DFT results

ScInN2 (space group P3m1) by SCAN -> theoretical band gap 1.63 eV
Ru2FeNi (space group C2/m), +1.2% biaxial strain in the (001) plane by PW91 -> theoretical band gap 0.00 eV
InGa2AlO6 (space group Cm) by PBE0@PBE -> theoretical band gap 4.54 eV
NbCrN (space group P4/nmm), (001) plane strained biaxially by +1.2% by GGA-PBE -> theoretical band gap 0.00 eV
Ge2Bi2SeTe4 (space group Cm) by LDA -> theoretical band gap 0.00 eV
Ca3ZnSe4 (space group Pm-3m) by GGA-PBEsol -> theoretical band gap 0.00 eV
Zr8C3N5 (space group Cm) by r²SCAN+rVV10 -> theoretical band gap 0.00 eV
Pb4Sb2S5Te2 (space group R-3m), [1-100] axis strained uniaxially by -0.8% by vdW-DF-cx -> theoretical band gap 0.26 eV
B3PAs2 (space group Imm2) by GW (G0W0@PBE) -> theoretical band gap 1.82 eV
InAlP2 (space group P-4m2), (001) plane strained biaxially by -1% by GW (G0W0@PBE) -> theoretical band gap 2.05 eV [measured: Al0.5In0.5P (alloy, F-43m): smallest direct gap 2.69 eV (film, 5 K)]
Li2SnMoO6 (space group R-3) by HSE -> theoretical band gap 3.77 eV
LaLuAl2O6 (space group P4/mmm) by LAK -> theoretical band gap 3.84 eV
Cd2SeSO8 (space group Amm2), +1.6% biaxial strain in the (001) plane, other dimensions held by HSE06@PBE -> theoretical band gap 3.79 eV
KLaZr2O6 (space group P4/mmm) by HSE06@PBE -> theoretical band gap 4.90 eV
Hf3TiO8 (space group P2/m), at a pressure of 6 GPa by r²SCAN -> theoretical band gap 2.83 eV
CdHgSSe (space group P3m1) by r²SCAN -> theoretical band gap 0.25 eV
LaZnPO (space group P4/nmm), +1% equibiaxial strain in (100), other strain components zero by HSE06@PBE -> theoretical band gap 1.46 eV [measured: unstrained LaZnPO (P4/nmm): band gap 1.5 eV (approximate)]
trigonal K3NaCr2O8 by HSE -> theoretical band gap 4.40 eV
MgZnO2 (space group P3m1), +2% equibiaxial strain in (0001), other strain components zero by GGA-PBE -> theoretical band gap 1.61 eV [measured: MgZnO2 (alloy, P63mc): band gap 4.5 eV (film)]
NiFe7B4 (space group Cmm2) by GGA-PBE -> theoretical band gap 0.00 eV
YScAlN3 (space group I4mm), at a pressure of 12 GPa by GGA-PBEsol (remark: doubtful: the gap is so narrow that the bands may be crossed or inverted) -> theoretical band gap 0.08 eV
In2AlAs3 (space group P3m1) by GW (G0W0@PBE) -> theoretical band gap 0.67 eV
aluminium niobate (space group Cmmm), [001] axis strained uniaxially by +2% by r²SCAN -> theoretical band gap 1.74 eV
NbSSe, sheet by LDA -> theoretical band gap 0.00 eV
LaBiAl2O6 (space group Fm-3m) by HSE06@PBE -> theoretical band gap 3.81 eV
GeSi2O6 (space group C2), [001] axis strained uniaxially by -2.4% by HSE06@PBE -> theoretical band gap 6.50 eV
InSbTe3, freestanding sheet, both in-plane lattice constants changed by +3% by r²SCAN -> theoretical band gap 0.00 eV
Li6NBr3 (space group C2/m) by GGA-PBE -> theoretical band gap 2.35 eV
Al2PCl (space group P-6m2), same cell size and shape as Ga2PCl by PBE0@PBE -> theoretical band gap 1.89 eV
NaSbSTe (space group Pmm2), at a pressure of 2 GPa by RPBE -> theoretical band gap 0.00 eV
Tl2CdSnTe4 (space group I-42m), [110] axis strained uniaxially by +1.5% by MS2 -> theoretical band gap 0.64 eV
Sc3InN4 (space group C2/m), [001] axis strained uniaxially by -1.5% by r²SCAN -> theoretical band gap 1.17 eV